[r²SCAN] MgZnSi2O6 [#15], strained +2.25% in shear between [100] and [010] (remark: doubtful: the cell may not be fully relaxed): calculated energy band gap = 4.68 eV
[AM05] GeSiO4 [#5], +3% biaxial strain parallel to (010), zero out-of-plane strain: calculated energy band gap = 3.56 eV
[HSE06@PBE] LiLa4AuO8 [#65]: calculated energy band gap = 3.44 eV
[HSE06@PBE] SnPb2SeTe2 [#44]: calculated energy band gap = 0.95 eV
[HSE06] Pb3Ti2SnO9 [#123], external pressure of 3 GPa: calculated energy band gap = 2.93 eV
[PBEsol] SiO2 [Ima2]: calculated energy band gap = 5.67 eV; vs expt.: SiO2 (amorphous): band gap = 8.9 eV (approximate)
[GLLB-SC] NaLiNb2O6 [#146], uniaxially strained by -2.4% along [0001], zero transverse strain: calculated energy band gap = 5.71 eV
[r2SCAN+D3(BJ)] Al4TeSeS2 [P3m1]: calculated energy band gap = 0.84 eV
[HSE06] ZrPtS2Te2, sheet (remark: doubtful: the gap is so narrow that the bands may be crossed or inverted): calculated energy band gap = 0.12 eV
[PBE] luzonite-type InGa3As4, keeping the Al3InAs4 lattice: calculated energy band gap = 0.00 eV; vs expt.: In0.25Ga0.75As (alloy, F-43m): band gap = 1.18 eV (film, strained on GaAs, optical measurement)
[PBE] HfGeSi [#43], keeping the TiGeSi lattice: calculated energy band gap = 0.00 eV
[rSCAN] YCr5Fe7 [Imm2], +2% biaxial strain in the (001) plane, other dimensions held (remark: doubtful): calculated energy band gap = 0.00 eV
[GW (G₀W₀@LDA)] Au4NBr [#215]: calculated energy band gap = 1.88 eV
[PBE+D3(BJ)] SbSI [Pnma]: calculated energy band gap = 1.56 eV; vs expt.: band gap = 1.89 eV (paraelectric orthorhombic Pnma, single crystal, 300 K, optical absorption spectroscopy)
[PBE] MoSeTe [#59]: calculated energy band gap = 0.77 eV
[mBJ] K2TaNbO6 [#123]: calculated energy band gap = 2.33 eV; vs expt.: KTa0.5Nb0.5O3 (alloy): band gap = 3.6 eV